Cs2InSb [P21/m], +1% uniaxial strain along [010] by PBEsol -> energy relative to the unstrained cell 0.372 meV/atom, uniaxial stress, positive in tension 0.252 GPa
NaPbRhH6 [F-43m] by BEEF-vdW -> Poisson's ratio (Hill average) 0.329, longitudinal speed of sound in a polycrystal 3.277 km/s, transverse speed of sound in a polycrystal 1.653 km/s, elastic Debye temperature 243.4 K
MoTe8W3 [Cc] by r2SCAN+D3(BJ) -> density of states within about 0.4 eV of the Fermi level 0.239 states/eV per atom, energy relative to the Pm order -0.308 meV/atom
BaPbTeO6 [P312] by HSE06 -> mean electron mass 0.45 m_e
FeNi9Pd2 [P4/mmm] by PBEsol -> reflectance at 589 nm 71.81 %, refractive index at 589 nm 2.232, extinction coefficient at 589 nm 4.607, refractive index at 193 nm 1.060, extinction coefficient at 193 nm 1.888
CrFeSi2 [Fm-3m] by LDA -> density of states within about 0.2 eV of the Fermi level 1.254 states/eV per atom, mean Fermi velocity 2.468 10⁵ m/s, spin polarisation near the Fermi level -34.04 %, largest spin moment on one atom 0.542 μB
Ca3CoO [Pm-3m], uud spin arrangement by HISS -> calculated band gap 0.00 eV
NTe [Cmcm] by rev-vdW-DF2 -> density of states within about 0.4 eV of the Fermi level 0.238 states/eV per atom
CuNiRhRu [Cmm2] by r²SCAN -> density of states within about 0.2 eV of the Fermi level 1.326 states/eV per atom, mean Fermi velocity 2.830 10⁵ m/s
HfPbRb2Se4 [P-1], P2/m-type ordering by HSE06 -> calculated band gap 1.23 eV
B19 IrMo [Pmma] by MS0 -> volume 14.5 Å³/atom; vs experimental value: volume = 14.64 Å³/atom (diffraction)
TaTe4W [Cmm2] by vdW-DF -> density of states within about 0.2 eV of the Fermi level 0.549 states/eV per atom
CuPbSeF [P4/nmm] by optB88-vdW -> volume 18.8 Å³/atom
ScRh4In3 [Pmmm], +3% uniaxial strain along [010] by LAK -> density of states within about 0.2 eV of the Fermi level 0.315 states/eV per atom
Pd2Cu3In3 [P-62m] by HSE06 (remark: doubtful: it includes the strain energy of another functional's geometry) -> energy of formation -0.30 eV/atom
Br6INa [P-1] by PBEsol -> energy of formation -0.63 eV/atom